Computed values

Measurements on KSi (P-43n) find a volume of 31.40 Å³/atom (293 K, diffraction). We ran HSE06 hybrid DFT on KSi (No. 218) and found that its V/N is 31.4 Å³ per atom.

When Zn₈Sb₁₅IF₆₄ (No. 8) is calculated with rev-vdW-DF2, the V/N is 14.9 Å³ per atom.

Experiment gives NaFeO2 (Pna21) a volume of 13.60 Å³/atom (diffraction). We ran r2SCAN meta-GGA on alpha-NaFeO2 (R-3m) and found that its V/N is 10.5 Å³ per atom.

We ran r2SCAN meta-GGA on SrRhAs (No. 198) and found that its V/N is 23.2 Å³ per atom.

In the lab, Sr4PtO6 (R-3c) shows a volume of 14.81 Å³/atom (diffraction). When Sr₄PtO₆ (No. 64) is calculated with r2SCAN meta-GGA, the V/N is 15.0 Å³ per atom.

We ran r2SCAN meta-GGA on Rb₁₆W₇O₂₉ (No. 1) and found that its V/N is 21.9 Å³ per atom.

We ran r2SCAN meta-GGA on ZnCoS2 (I-42d) and found that its V/N is 18.8 Å³ per atom.

When Bi₄AuTe₃ (No. 166) is calculated with r2SCAN+D4, the V/N is 32.1 Å³ per atom.

We ran DFT (PBEsol) on HfTiIr2Pt4 (I4/mmm) and found that its V/N is 15.0 Å³ per atom.

We ran r2SCAN meta-GGA on RuNbO₄ (No. 109) and found that its V/N is 11.2 Å³ per atom.

When Rb₂Cu₂HfTe₄ (No. 132) is calculated with r2SCAN meta-GGA, the V/N is 32.1 Å³ per atom.

We ran r2SCAN+rVV10 on Mg4Pd5Sb4 (R3m) and found that its V/N is 19.4 Å³ per atom.

When K₅Na₂₄Cu (No. 121) is calculated with r2SCAN meta-GGA, the V/N is 42.1 Å³ per atom.

We ran r2SCAN+rVV10 on rock-salt SrTe (Fm-3m) (no spin) and found that its V/N is 37.0 Å³ per atom.

When TaIrSi (Pnma) is measured, the volume is 14.64 Å³/atom (diffraction). We ran r2SCAN meta-GGA on TaIrSi (No. 216) and found that its V/N is 17.2 Å³ per atom.

Measurements on SrF2 (Fm-3m) find a volume of 16.26 Å³/atom (diffraction). We ran r2SCAN meta-GGA on PbCl2-type SrF₂ and found that its V/N is 14.7 Å³ per atom.

When Ca₄PdO₅ (No. 87) is calculated with r2SCAN+rVV10, the V/N is 13.1 Å³ per atom.

When Ir4Zn4B (I4/mmm) (no spin) is calculated with r2SCAN meta-GGA, the V/N is 13.4 Å³ per atom.

We ran r2SCAN+rVV10 on CsSeS (No. 15) and found that its V/N is 36.4 Å³ per atom.

When Ni4SnGe (Pmn21) is calculated with r2SCAN meta-GGA, the V/N is 12.6 Å³ per atom.

We ran r2SCAN meta-GGA on Ti₄Cu₁₅O (No. 147) (spin-unpolarized) and found that its V/N is 12.2 Å³ per atom.

When Zn₅O₄F₂ (No. 8) is calculated with r2SCAN meta-GGA, the V/N is 13.2 Å³ per atom.

When MgCr₉Te₁₀ (No. 164) is calculated with r2SCAN meta-GGA, the V/N is 24.0 Å³ per atom.

We ran r2SCAN meta-GGA on Ni5Rh2Ga (P4/mmm) and found that its V/N is 11.9 Å³ per atom.